Calculated properties

Formula  Symmetry  Case  Theory  Remark  Result  experiment
orthorhombic S8O (octasulfur monoxide)  Pca21, No. 29  -  MACE-MPA-0+D3(BJ) (machine-learned potential)  -  cell volume per atom 25 Å^3/atom  volume = 23.66 Å³/atom (diffraction)
monoclinic Cd2Ge2Sb3P  C2, No. 5  -  MACE-MPA-0 (machine-learned potential)  without LO-TO splitting  maximum zone-center phonon frequency (no LO-TO splitting) 286 cm-1  -
tetragonal TaPd8  I4/mmm, No. 139  -  EAM (force field)  -  softest optical mode frequency at q = 0 (negative if unstable) 99.00 cm-1  -
triclinic C10H12Br2CuN4O2  P-1, No. 2  -  rVV10  -  cell volume per atom 11 Å^3/atom  volume = 10.84 Å³/atom (123 K, diffraction)
chalcopyrite ZnSiP2  I-42d  -  DFT-HSE06  -  calculated minimum vertical band gap 2.003 eV; directionally averaged hole effective mass (harmonic mean) 0.303 m₀  smallest direct gap = 2.98 eV (chalcopyrite, A transition, pseudodirect material), hole mass = 0.4 m_e (300 K, Hall effect)
hexagonal MoS2 (molybdenum disulfide)  P-6m2, No. 187  external pressure of 2 GPa  DSH  -  calculated E_g 1.4 eV  -
rhombohedral Ti4SiC2N3  R3m, No. 160  -  PET-OMat-S (machine-learned potential)  without LO-TO splitting  maximum zone-center phonon frequency (no LO-TO splitting) 690 cm-1  -
trigonal CrMo3C2N2  P3m1, No. 156  -  DFT-HSE06  -  second-order elastic constant C33 889.4 GPa; second-order elastic constant C44 300.8 GPa; ν (Hill average) 0.212; longitudinal sound speed in the polycrystalline material 9.409 km/s; v_t (polycrystal) 5.690 km/s; Debye temperature Θ_D from the average sound velocity 886.1 K  -